First-principles data

At the GGA-PBEsol level, Cd₄PbTe₂Se₃ [Cm] shows a static dielectric constant κ of 12.6.

According to DFT-LDA, InYSiGeO₇ [P1] has a conduction-band effective mass of 0.41 m0.

At the PBEsol+U level, MgLa2VO6 [R-3] shows a largest on-site spin moment of 0.952 Bohr magnetons.

At the rMS-RPBEl level, Zr₄GeC₂S [P6̄m2] shows a density of states within about 0.2 eV of the Fermi energy of 0.348 states/eV per atom.

At the GGA-PBEsol level, SnPd₂Lu [Fm3̄m] (sheared by +1.5% between the [001] and [110] axes) shows a minimum optical phonon frequency ω_min at the Γ point (imaginary modes negative) of 74.53 1/cm, an electron-phonon interaction constant lambda of 0.774 and a mean free path l_e of conduction electrons at room temperature of 3.993 nm. Experimentally, unstrained SnPd2Lu (Fm-3m) has an electron–phonon coupling constant of 0.58 (polycrystal, by McMillan's formula, inverted McMillan formula from Tc and the Debye temperature).

At the SevenNet-0 (machine-learned potential) level, CuVTa₂ [P4₂/mmc] shows a bulk modulus B_0 of 187 GPa.

At the PET-OMAD-S (machine-learned potential) level, SnIn₂Te [I4̄2d] shows a formation energy per atom of -0.10 eV atom⁻¹.

At the PET-MAD-S 1.6 (machine-learned potential) level, GaY₂Sc₃N₆ [P3m1] shows a minimum optical phonon frequency ω_min at the Γ point (imaginary modes negative) of 110.0 1/cm.

At the HSE06 hybrid DFT level, bcc In shows a computed band gap of 0.00 eV. As measured, In (phase not stated) has a band gap of 0 eV (a metal, no gap).

According to GW (G₀W₀@r²SCAN), Ag₂SrS₂ [P3̄m1] has a computed band gap of 1.86 eV.

According to mBEEF, ZnMg₃STe₃ [R3m] has a volume of 29.6 Å^3/atom.

At the HISS level, LiNaO₂ [P6̄m2] shows a conduction-band effective mass of 0.66 m0.